First-principles data

* Ga6AsSb5 [R3]: PET-OMAD-S (machine-learned potential) volume 27 Å³/atom
* InBN2 [P3m1]: r2SCAN meta-GGA hole mass (harmonic mean over directions) 0.427 m_e
* intermetallic Au$_{2}$ZnIn$_{3}$ [Pn$\bar{3}$m], at the lattice parameters of Au$_{2}$Al$_{3}$Zn: MACE-MPA-0 (machine-learned potential) shear modulus (Hill average) 12.96 GPa, Young's modulus (Hill average) 38.09 GPa, elastic constant C11 230.6 GPa, elastic constant C12 198.8 GPa, elastic constant C44 11.30 GPa, Poisson's ratio (Hill average) 0.470
* BaNiPb3 [I4mm]: HSE06 hybrid DFT computed band gap 0.0 eV
* Bi$_{2}$Pb$_{2}$O$_{7}$ (bismuth lead oxide) [Fd$\bar{3}$m]: HSE06 hybrid DFT density 9.795 g/cm³, mean distance to the nearest neighbour 2.207 Å, lattice constant a 10.86 Å, mean distance from the Pb site to its 6 nearest neighbours 2.153 Å
* intermetallic SrPtGa$_{2}$Pb [I4mm], at 10 GPa: HSE06 hybrid DFT computed band gap 0.0 eV
* HfSi6C3Ge4 [R3m]: PET-MAD-S 1.6 (machine-learned potential) (remark: without LO-TO splitting) highest zone-center phonon 809 cm-1
* intermetallic IrPt$_{6}$Ag$_{3}$ [P3m1]: DFT (PBEsol) computed band gap 0.0 eV
* Hf2PtNiSi2 [R3m]: PET-OMat-S (machine-learned potential) (remark: without LO-TO splitting) highest zone-center phonon 314 cm-1
* Mg2GaAl2 [P2/m]: HSEsol+SOC computed band gap 0.0 eV
* dibarium trisilicate [P2$_{1}$]: r2SCAN meta-GGA computed band gap 5.2 eV
* titanium dioxide [I4$_{1}$/amd]: DFT-LDA volume 24 Å³/atom [experiment: TiO2 (P42/mnm): volume = 10.41 Å³/atom (diffraction)]
* Pb$_{3}$SnZn$_{2}$Te$_{6}$ (lead tin zinc telluride) [P3m1]: AM05 density of states within about 0.4 eV of the Fermi level 0.174 states/eV per atom
* Co3Au7 [C2/m]: EAM (force field) bulk modulus 179 GPa
* PbHg$_{4}$S$_{5}$ (lead mercury sulfide) [P3m1]: DFT (PBEsol) volume 27 Å³/atom
* NbCo2Pt [Fm-3m]: LAK magnetic moment 0.9 μB/atom